PBEsol predicts that the (112̄0) surface plane of ordered Hf₀.₅Zr₀.₅N (space group P6̄m2, No. 187) (film thickness 7.9 Å) has an electron work function of 3.90 eV.

non-SCC DFTB (tight binding) predicts that low quartz (SiO₂) has a cell volume per atom of 12.3 Å^3/atom. Measurements on SiO2 (P3221) find a volume of 12.58 Å³/atom (diffraction).

PBEsol predicts that an In-on-Si substitution in TaSiC₂ (space group P6₃mc, No. 186) (1-in-8 replacement) has a substitution energy of 1.83 eV.

PBE predicts that the (110) surface plane of PbGe (space group F4̄3m, No. 216) (film thickness 13.7 Å) has a mean distance to the closest neighbouring atom of 2.777 Å, a slab thickness between the outermost nuclei of 12.06 Å and a minimum distance between any two atoms of 2.750 Å.

MACE-MPA-0 (machine-learned potential) predicts that MgSiO₃ (space group C2/m, No. 12) (remark: without LO-TO splitting) has an ω_max(Γ) of 995 cm⁻¹. When MgSiO3 (R-3) is measured, the highest zone-centre phonon is 802 cm⁻¹ (powder, 293 K, Raman spectroscopy).

PET-OMat-S (machine-learned potential) gives a Zn-on-Al substitution in AlBN₂ (space group P4̄m2, No. 115) (1-in-8 replacement) a substitution energy of 3.54 eV.

HSE06 predicts that ordered Hf₀.₅Zr₀.₅S₂ (space group C2/m, No. 12) has a calculated lowest direct bandgap of 1.508 eV.

HSE06@PBE gives a neutral Al antisite on the In site (site 1 of 2) in In₂Ga₃AlN₆ (space group P3m1, No. 156) (periodic cell with 36 atoms) a calculated maximum gap around the Fermi energy of 1.731 eV and a calculated energy separation between the highest filled and lowest empty states of 1.731 eV.